We ran PBE on pyrite-type stannic oxide (-1% biaxial strain in the (111) plane) and found that its volume per atom is 11.4 Å³/atom. When unstrained SnO2 (P42/mnm) is measured, the volume is 11.91 Å³/atom (diffraction).